First-principles data

When Hf substituting for Zr in Sr2Zr2Ir4Ga (space group C2/m) (25% Hf) is calculated with r2SCAN, the mean density of states in a window of roughly ±0.4 eV centred on E_F is 0.566 states/eV per atom. As measured, Y (hcp, P63/mmc) has a work function of 3.1 eV (polycrystal). When the (0001) hcp yttrium surface (space group P63/mmc) (8.4 Å film) is calculated with LDA, the vacuum work function is 3.6 eV. We ran r2SCAN on AlB4Mg (space group Immm) and found that its lattice constant a is 3.039 angstrom, its cell length b is 5.248 angstrom, its length of lattice vector c is 6.660 angstrom, its D_calc is 2.955 g/cc, its mean distance to the closest neighbouring atom is 1.970 angstrom and its minimum nearest-neighbour distance is 1.748 angstrom. When a V_O^× center (next to 1 W) in ordered W0.5Mo0.5O3 (space group P4cc) (32-atom cell) is calculated with PBEsol (remark: doubtful: the cell's symmetry or starting geometry may have kept it from a lower structure), the largest displacement of a host atom is 0.542 angstrom. Experimentally, PtSi (Pnma) has a = 5.577, b = 3.587, c = 5.916 Å (diffraction, on the paper's own axes). We ran PBE on orthorhombic PtSi (space group Pnma) and found that its lattice constant a is 5.648 angstrom, its cell length b is 3.640 angstrom and its length of lattice vector c is 5.984 angstrom. When Ti4Pt4SiGe3 (space group P-43m) is calculated with MACE-MPA-0 (machine-learned potential), the formation energy is -0.9 eV atom⁻¹. Measurements on bulk Zn2SiO4 (willemite, R-3) find a band gap of 5.4 eV. When the (010) surface of Zn2SiO4 (space group Pbam) (4.7 Å film) is calculated with LDA, the calculated direct gap E_g,dir is 1.958 eV. We ran PBE+D3(BJ) on a sheet of BiScSe2Te (space group R3m) (3 layers) and found that its mean distance to the closest neighbouring atom is 2.832 angstrom, its vertical distance between the top and bottom atoms is 26.27 angstrom and its mean interlayer spacing ⟨d⟩ is 9.702 angstrom. We ran r2SCAN+SOC on the (0 1 0) PdPtSi2 surface (space group Pmc21) (6.0 Å film) and found that its mean density of states in a window of roughly ±0.2 eV centred on E_F is 0.469 states/eV per atom. We ran PET-MAD-S 1.6+D3(BJ) (machine-learned potential) on a free-standing 2D crystal of ordered In0.5Ga0.5Se0.5Te0.5 (space group R3m) (1 layer) and found that its energy of cleavage is 0.3 J/m². When the (0 1 0) α-zirconium monosilicide surface (space group Pnma) (7.5 Å film) is calculated with LDA (remark: doubtful: it includes the strain energy of another functional's geometry), the surface energy γ is 2.1 J/m². We ran PBEsol on the (110) surface of L10 NiFe (space group P4/mmm) (5.2 Å film) and found that its mean distance to the closest neighbouring atom is 2.444 angstrom, its film thickness t from the outermost nuclear positions is 3.469 angstrom and its minimum nearest-neighbour distance is 2.432 angstrom. When a sheet of InSbTe3 is calculated with HSE06 (remark: doubtful), the E_vac − E_VBM is 5.5 eV. We ran r2SCAN on Ag substituting for Cd (site 3 of 5) in Cd5Se2Te3 (space group Cm) (1 in 15) (remark: doubtful: the moment doesn't fit the electron count, so bands are partly filled on this k-mesh) and found that its net μ_spin per cell is 0.556 μ_B and its highest spin moment of any atom is 0.071 μ_B. When InSe (gamma, layered, R3m) is measured, the optical gap is 1.69 eV (few layers, 3 layers, 300 K, photoluminescence). We ran HSE06@PBE on a free-standing 2D crystal of indium monoselenide (space group R3m) (1 layer) and found that its calculated E_g is 2.4 eV. When a Sb_Pb center in Ba2HfO6Pb (space group P4/mmm) (1 in 4) is calculated with PBEsol (remark: doubtful), the energy of substitution is -1.8 eV.